## tetragonal Sc4NbN5 [I4/m, #87]
r2SCAN, from the optical spectrum results
conduction-electron plasma energy: 4.82 eV

## epsilon-Ag3Sn(0 2 1) surface [Pmmn, #59]
DFT (r2SCAN) results
surface energy: 0.70 J/m²

## rhombohedral PbSnGe2Te4 [R3m, #160], temperature: 300
r2SCAN+rVV10 results
lattice thermal conductivity along the most conductive direction at 300 K (BTE, r2SCAN): 1.16 W m-1 K-1
direction-averaged phonon thermal conductivity of the isotopically pure crystal at 300 K from the Boltzmann transport equation with r2SCAN: 1.04 W m-1 K-1
four-phonon scattering rate of heat-carrying phonons normalized to their total rate at 300 K (Boltzmann equation, r2SCAN functional): 16.0 %
Λ at κ_cum/κL = 0.5 (r2SCAN phonon BTE, 300 K): 4.8 nm
a-axis lattice thermal conductivity at 300 K (r2SCAN, phonon BTE): 1.16 W m-1 K-1
b-axis κl at T = 300 K obtained by solving the BTE with the r²SCAN functional: 1.16 W m-1 K-1

## monoclinic lutetium disilicate (Lu2Si2O7) [C2/m, #12]
r2SCAN, quasi-harmonic to first order results
mean αL (r²SCAN, 300–1000 K): 3.2 ppm/K
(∂P/∂T)_V at 300 K (r2SCAN): 0.93 MPa/K
r2SCAN a-axis CTE at 300 K: 2.9 ppm/K
r2SCAN lattice thermal expansion coefficient (1/b)(db/dT) at 300 K: 2.9 ppm/K
c-axis CTE at 300 K (r2SCAN): 0.2 ppm/K
measured: linear thermal expansion coefficient 5.4 10⁻⁶/K (polycrystal, 295 to 1523 K, dilatometry up to 1250 °C)

## monoclinic Ti2MoC2N [P21/m, #11]
DFT (r2SCAN) results
atomic volume: 10.0 Å³/atom

## hexagonal zinc(II) sulfide
HSE06+D3 results
E_f: -0.96 eV/atom
measured: ZnS (phase not stated): formation enthalpy -205.6 kJ/mol (298 K)

## rhombohedral silicon monophosphide (SiP) [R3m, #160]
HSE06 with spin-orbit coupling where it matters, over all directions results
CBM effective mass: 0.32 m_0

## rhombohedral LiPt2Al4 [R-3m, #166]
DFT (r2SCAN) results
ΔR between polarizations at 800 nm: 1 points

## rhombohedral Ni5O8 [R-3m, #166], temperature: 300
r2SCAN+U results
relative weight of four-phonon processes in the scattering of heat-conducting phonons at 300 K (r2SCAN+U Boltzmann transport): 2.9 %
Λ50 (r2SCAN+U phonon BTE, 300 K): 78.3 nm

## tetragonal CoNiBe3 [I4mm, #107]
DFT (r2SCAN) results
resistivity ρ at 300 K: 8.0 μΩ-cm

## orthorhombic CuZn10Mn13Te24 [C222, #21]
r2SCAN+rVV10 results
αV/3 at 300 K (r2SCAN, full QHA): 5.7 ppm/K
fraction of the positive contribution to thermal expansion canceled by modes with negative Grüneisen parameters at 300 K (dispersion-corrected r2SCAN): 45 %

## cubic gadolinium hafnate (Gd2Hf2O7) [Fd-3m, #227]
DFT (r2SCAN) results
E_f: -3.80 eV/atom

## orthorhombic HfZr3O6S2 [Pcca, #54]
DFT (r2SCAN) results
density: 6.81 g/cm^3
energy above the lowest-energy combination of other phases: 41 meV atom⁻¹
atomisation energy per atom: 7.11 eV/atom

## tetragonal Mn3FeCo4 [P4/mmm, #123]
DFT (r2SCAN) results
net magnetization: 2.14 μB/atom

## orthorhombic HfCuSi(1 0 1) surface [Pnma, #62]
DFT (r2SCAN) results
surface energy: 2.10 J/m²

## Mn3CoB4 [Pm]
DFT (r2SCAN) results
atomic volume: 8.2 Å³/atom